Simulation summary

1. Pd5InAs (P4/mmm), +3% biaxial strain in the (001) plane: PBE density of states within about 0.2 eV of the Fermi energy 0.213 states/eV per atom
2. MgZnAl4O8 (F-43m): PBE0@PBE calculated band-gap energy 7.1 eV
3. Ni (Fm-3m): r2SCAN density of states within about 0.2 eV of the Fermi energy 1.379 states/eV per atom, avg. Fermi velocity v_F 3.325 10⁵ m/s, spin polarisation in the vicinity of the Fermi level -79.63 %, largest atomic spin magnetic moment 0.748 μB; vs experiment: ordered moment 0.62 μB (for Ni, neutron scattering)
4. NbSSe, 2D form, biaxial in-plane strain ε = +1.5%: PBE min. optical phonon freq. at Γ (imag. as negative) 147.5 1/cm
5. alpha-Ta2C, biaxial ε_∥ = -1.2%, (0001) plane: PBEsol (remark: without LO-TO splitting) maximum zone-center phonon frequency (no LO-TO splitting) 683 1/cm
6. NiO2 (R-3m), biaxial ε_∥ = +2.4%, (0001) plane: PBE+D3(BJ) V/N 11 Å³ per atom
7. MgAl4SnN6 (Cm): PBEsol (remark: doubtful) m_h* (harmonic average over directions) 2.056 m0
8. MnP-type VS: revPBE (remark: doubtful: it includes the strain energy of another functional's geometry) ΔE_f -0.8 eV/atom; vs experiment: VS (phase not stated): formation enthalpy -45 kcal/mol (298 K)
9. Ba2YGaS5 (Cmc21), biaxial ε_∥ = -0.5%, (010) plane: PBE calculated band-gap energy 1.7 eV
10. ordered Mg0.5Zn2.5As2 (P-42m): PET-OMAD-S (machine-learned potential) ΔE_f 0.0 eV/atom
11. rhombohedral Sb, P = 6 GPa: PBE (remark: doubtful) density of states within about 0.2 eV of the Fermi energy 0.152 states/eV per atom
12. cubic GeTe (Fm-3m), -1.5% biaxial strain in the (001) plane: MACE-MPA-0 (machine-learned potential) strain energy per atom 5.776 meV/atom, mean in-plane stress σ_∥ (positive = tensile) -2.367 GPa